## rock-salt ZnO (Fm-3m)
PET-OMat-S (machine-learned potential) results
volume: 10.2 Å^3/atom
experiment: ZnO (P63mc): volume = 11.90 Å³/atom (298 K, diffraction)

## rhombohedral PtTe (R-3m), two-dimensional (2D) nanosheet, number of layers: 3
r2SCAN+D3(BJ) results
mean nearest-neighbor separation: 2.596 Å
vertical height h between the lowest and highest atoms: 17.46 Å
mean interlayer d-spacing: 6.743 Å

## HfTi7Si8 (Pm), V substituting for Ti (site 7 of 7), 1 in 14
PBE results
substitution energy E_sub: 0.82 eV

## zinc-blende HfC, (110) surface, 14.3-Å-thick slab
PBE results
electron affinity (EA): 3.00 eV

## ilmenite-type LiAsO3 (R-3), (11-20) surface, 9.6 Å film
CHGNet 0.3.0 (machine-learned potential) results
E_surf: 0.65 J m-2

## monoclinic GaAlIn2As3Sb (Pm), In_Sb (q = 0), 32-atom host supercell, chemical potentials taken from the elemental phases
LDA results
defect formation energy: 1.19 eV

## monoclinic Ga2S3 (Cc), (010) surface, 9.6 Å film
LDA results
electron affinity (EA): 4.43 eV

## tetragonal WMgO4 (I41/amd), (110) surface, 7.1-Å-thick slab
SCAN results
VBM depth below vacuum: 7.55 eV

## triclinic VAsO5 (P-1), two-dimensional (2D) nanosheet, layer number N = 1
LDA+U results
electron affinity (EA): 7.00 eV

## trigonal Ge2SbAuTe5 (P3m1), (11-20) surface, 6.5-Å-thick slab
PBEsol results
VBM depth below vacuum: 4.46 eV

## tetragonal FeMnGe4 (I422)
MACE-MPA-0 (machine-learned potential) results
frequency of the lowest Γ-point optical mode (negative values denote imaginary frequencies): 107.0 cm^-1

## rutile VO2, (100) surface, 4.5-Å-thick slab
PBEsol results
work function: 5.45 eV
experiment: VO2 (P21/c): work function = 4.81 eV

## SnHgS2 (R3m), sheet, 1 layer
rev-vdW-DF2 results
mean nearest-neighbor separation: 2.568 Å
vertical height h between the lowest and highest atoms: 4.972 Å
unit cell dimension a: 4.109 Å

## D011 Al3Ni
PBEsol results
unit cell dimension a: 6.565 Å
b-axis lattice constant: 7.319 Å
lattice parameter c: 4.783 Å
density ρ: 4.036 g/cm3
mean nearest-neighbor separation: 2.429 Å
smallest interatomic separation: 2.427 Å
experiment: a = 6.61 Å (ε, oP16, on the paper's own axes), density = 4 g/cm³

## monoclinic PtTi7Si8 (Pm), Ga_Si (site 1 of 8), substitution level 1/16
PBE results
density of states within about 0.4 eV of the Fermi energy: 0.580 states/eV per atom

## orthorhombic TaTlS3 (Pnma)
PBEsol results
remark: doubtful: it includes the strain energy of another functional's geometry
formation enthalpy: -0.88 eV/atom

## monoclinic Au4O3S3 (C2), (100) surface, 12.9-Å-thick slab
LDA results
E_surf: 1.27 J m-2

## orthorhombic MoTiN2 (Pmm2), V_Ti (q = 0), 32-atom simulation cell
r²SCAN results
avg. 1NN radial relaxation around the defect (+ outward, − inward): 0.105 Å
maximum atomic displacement in the host lattice: 0.163 Å

## B2 HgLi, V_Hg (q = 0), 32-atom supercell, Li-rich conditions
SCAN results
remark: doubtful: it includes the strain energy of another functional's geometry
defect formation energy: -0.02 eV

## anatase HfO2, (001) surface, 7.9-Å-thick slab
PBE results
VBM depth below vacuum: 5.92 eV

## monoclinic SnGeO4 (P21/c), (010) surface, 9.4-Å-thick slab
HSE06@PBE results
VBM depth below vacuum: 9.40 eV

## cubic InTlK2 (F-43m), (110) surface, 5.8-Å-thick slab
PBE results
E_surf: 0.10 J m-2

## rhombohedral CuCo3WTa (R3m), V_Ta (q = 0), 24-atom simulation cell
LDA results
density of states within about 0.4 eV of the Fermi energy: 1.264 states/eV per atom

## orthorhombic Ge7Si3 (Imm2)
PBEsol results
formation enthalpy: 0.01 eV/atom

## monoclinic Ga2In2PSb3 (Cm)
PBEsol+D3(BJ) results
remark: doubtful: it includes the strain energy of another functional's geometry
mixing energy relative to In4PSb3 and Ga4PSb3 in the Cm structure: 18.33 meV per atom

## M'-YTaO4 (P2/c)
PBEsol results
density ρ: 7.630 g/cm3
mean nearest-neighbor separation: 1.978 Å
unit cell dimension a: 5.105 Å
b-axis lattice constant: 5.422 Å
lattice parameter c: 5.287 Å
lattice parameter β (conventional cell): 96.73 degrees
experiment: a = 5.109, c = 5.296 Å (powder, synchrotron X-ray diffraction, on the paper's own axes); YTaO4 (M' monoclinic, P2/c): density = 7.55 g/cm³ (lightly doped phosphor)

## rhombohedral B2NP (R3m)
SevenNet-0 (machine-learned potential) results
volume: 8.7 Å^3/atom

## orthorhombic AlGa2As3 (Imm2), As_Ga (q = 0), 30-atom simulation cell
PBEsol results
avg. 1NN radial relaxation around the defect (+ outward, − inward): 0.125 Å
maximum atomic displacement in the host lattice: 0.136 Å

## orthorhombic Zn2SeTe (Pmn21), (100) surface, 6.2-Å-thick slab
HSE06@PBE results
computed minimum direct band gap: 3.115 eV
experiment: bulk ZnSe0.5Te0.5 (alloy, F-43m): band gap = 2.12 eV

## monoclinic Zr2Hf3N5 (C2/m), V_Hf (q = 0) (site 2 of 2), 30-atom simulation cell
r2SCAN+SOC results
density of states within about 0.4 eV of the Fermi energy: 0.231 states/eV per atom

## trigonal AlGaN2 (P3m1), (11-20) surface, 4.7-Å-thick slab
HSE06@PBE results
computed minimum direct band gap: 2.822 eV

## monoclinic Al2Ga3ScN6 (Cm)
PET-OMat-S (machine-learned potential) results
volume: 11.8 Å^3/atom